According to LDA, a (100)-oriented Zn5S3Se2 surface in C2, #5 (13.0 Å film) has a CBM depth below vacuum of 4.42 eV.
According to r2SCAN, a neutral Pd vacancy (site 1 of 2) in Pt3PdSi2 in Amm2 (36-atom cell) has a density of electronic states g(E) within roughly 0.4 eV on either side of the Fermi level of 0.182 states/eV per atom.
According to r2SCAN, cubic SnTe has a polycrystalline longitudinal sound velocity of 3.665 km/s, a polycrystalline transverse sound velocity of 2.203 km/s and a θD from the mean sound velocity of 227.8 K. When it is measured, the longitudinal speed of sound is 3.25 km/s (ultrasonic pulse echo), the transverse speed of sound is 1838 m/s and the Debye temperature is 150 K (rock salt, 300 K).
According to PBE, a (110)-oriented RuNiCu surface in I4mm, #107 (7.3 Å film) has a mean NN distance of 2.478 angstrom, an extent of the slab's atomic coordinates along the surface normal of 5.419 angstrom and a shortest nearest-neighbor distance of 2.431 angstrom.
According to PBEsol+D3, Ge2N2O in Imm2, #44 has a cell volume per atom of 13.3 Å³ per atom. As measured, Ge2N2O (Cmc21) has a volume of 13.68 Å³/atom (diffraction).
According to MACE-MPA-0 (machine-learned potential), HfTiO4 in Pmma, #51 has a cell volume per atom of 13.0 Å³ per atom.
At the MACE-MPA-0 (machine-learned potential) level, a neutral Ge-on-Si antisite in IrCoGeSi in P21, #4 (32-atom cell, from the pure elements) shows a ΔEf of 0.77 eV.
At the LDA level, an atomically thin sheet of Ti2CO2 in I-4m2, #119 (1 layer) shows a CBM depth below vacuum of 6.11 eV.
According to MS2, a (010)-oriented GaAlAs2 surface in Cm, #8 (10.1 Å film) (remark: doubtful: it includes the strain energy of another functional's geometry) has a surface energy of 0.80 J/m^2.
According to PET-OMat-S (machine-learned potential), a (010)-oriented Ta2W2Mo surface in Cm, #8 (6.7 Å film) has a surface energy of 2.85 J/m^2.
According to PBE, a neutral vacancy on the Na sublattice (4-fold site) in NaS2 in I-42d, #122 (24-atom cell, Na-rich) has a ΔEf of 2.70 eV.
At the PBE level, the (11-20) surface of MgAl2N2 in R-3m (7.6 Å film) shows a CBM depth below vacuum of 3.40 eV.
According to PBEsol, a (0001)-oriented α-quartz SiO2 surface (5.4 Å film) has a mean NN distance of 1.578 angstrom, an extent of the slab's atomic coordinates along the surface normal of 4.479 angstrom and a shortest nearest-neighbor distance of 1.525 angstrom.
At the r2SCAN level, SrPtSb3 in Fmm2, #42 shows a calculated band-gap energy of 0.00 eV.
At the PET-OMat-S (machine-learned potential) level, ScCuTe2 in P3m1 shows a formation energy from the elements of -0.76 eV/atom.
According to PBEsol, a neutral Ta-on-Ti antisite in TiTaNbO6 in C2/m (36-atom cell, from the pure elements) has a ΔEf of 1.18 eV.